formula  symmetry  case  method  remark  result  observed
Ge₅Sn₂C  Cmm2  -  r2SCAN  -  volume per atom 22.4 Å³ per atom  -
Sc₁₀In₃Te₃  P-62m  neutral scandium antisite on the indium site, 32-atom simulation cell, with respect to the elemental phases  mBEEF  doubtful: it includes the strain energy of another functional's geometry  formation energy E_f 2.40 eV  -
Ca₄MgGa₃  P4/mmm  substitutional aluminum on the gallium site (site 1 of 3), 1-in-12 replacement  LDA  doubtful: it includes the strain energy of another functional's geometry  energy of substitution 0.54 eV  -
LiLuF4  I41/a  (101) surface, 9.2 Å film  WC  -  VBM depth below vacuum 7.86 eV  -
Cs₂PbSbH  P2₁/m  (010) surface plane, film thickness 11.6 Å  PBEsol  doubtful: the gap is so narrow that the bands may be crossed or inverted  computed E_g 0.02 eV  -
AuCu I  -  (101) surface plane, film thickness 15.5 Å  r2SCAN  -  surface formation energy 1.11 J m⁻²  -
La₃InSn₃  C2/m  (001) surface plane, film thickness 14.7 Å  PBEsol  -  density of states within about 0.2 eV of the Fermi energy 0.627 states/eV per atom  -
Ti₂Pt  I4/mmm  neutral oxygen in an interstitial position, 27-atom simulation cell, with respect to the elemental phases  PBEsol  -  formation energy E_f -4.18 eV  -
Ti5Ni3  P4/mmm  -  PBEsol  -  density of states within about 0.2 eV of the Fermi energy 1.090 states/eV per atom; modulus of rigidity (Hill average) 48.28 GPa; aggregate Young's modulus Y (VRH) 131.2 GPa; single-crystal elastic constant C11 219.0 GPa; single-crystal elastic constant C12 104.7 GPa; single-crystal elastic constant C13 142.9 GPa  -
CaC2-III  C2/m  B substituting for C (5-fold site), 1 in 16  PBE0-1/3  -  computed largest eigenvalue gap in the neighborhood of the Fermi level 3.031 eV; computed HOMO-LUMO gap 3.031 eV; total spin magnetic moment of the cell 1 μ_B; maximum local spin moment 0.187 μ_B  -
Mn₂Fe₃Al₄  -  (10-10)-oriented film, roughly 14 angstroms thick, using the ordered phase's crystallographic axes  optB88-vdW  -  density of states within about 0.2 eV of the Fermi energy 0.827 states/eV per atom; spin polarization ratio near the Fermi energy -19.79 %; maximum local spin moment 3.398 μ_B  -
AgAsS  Pnma  (001) surface plane, film thickness 5.9 Å  LDA  -  electron work function 4.82 eV  -
W₅Ag₃  Immm  (100) surface plane, film thickness 8.3 Å  r2SCAN  -  electron work function 4.11 eV  -
MgYPdAg  F-43m  (110) surface plane, film thickness 12.0 Å  HSE06  doubtful: it includes the strain energy of another functional's geometry  surface formation energy 0.95 J m⁻²  -
Ti4Co7Ge3Si3  R3m  neutral Ti vacancy (12-fold site), 34-atom cell, from the pure elements  MS0  doubtful: it includes the strain energy of another functional's geometry  formation energy E_f 3.00 eV  -
K3NbSe2Te2  Fmm2  neutral Nb vacancy, 32-atom cell  PBE0  -  computed largest eigenvalue gap in the neighborhood of the Fermi level 1.624 eV; computed HOMO-LUMO gap 1.624 eV; total spin magnetic moment of the cell 1 μ_B; maximum local spin moment 0.272 μ_B  -
Au5Ag2Cu  I4/mmm  (100) surface, 8.0 Å film  r2SCAN  -  surface formation energy 1.12 J m⁻²  -
HfTeSe₄  C2/m  -  r2SCAN  -  hole conductivity effective mass (directional harmonic mean) 0.186 m_0  -
MgLaCu₂Ga₂  P-3m1  (10-10) surface plane, film thickness 11.0 Å  r2SCAN  -  computed E_g 0.00 eV  -
Sr2CuO2ClI  I4mm  (100) surface, 5.9 Å film  HISS  -  density of states within about 0.2 eV of the Fermi energy 0.145 states/eV per atom  -
ordered Ta₀.₅Nb₀.₅Au  Cmm2  -  PBEsol+DMFT  -  largest local d moment surviving at long times in the paramagnet 0.121 μ_B; max. instantaneous d moment 1.741 μ_B; mass enhancement m*/m 1.046  -
GeS (germanium monosulfide)  P6₃mc  two-dimensional structure, 1-layer slab  LDA  doubtful  VBM depth below vacuum 6.59 eV  GeS (orthorhombic (GeS-type, Pnma)): ionisation energy = 5.7 eV (photoemission)
Zr4TaN4  I4/m  (001) surface, 9.2 Å film  PET-MAD-S 1.6 (machine-learned potential)  -  surface formation energy 1.71 J m⁻²  -
KGdS₂  R-3m  -  HSE06  -  computed E_g 2.95 eV  KGdS2 (R-3m): band gap = 3.76 eV (doped, band edge in photoluminescence excitation)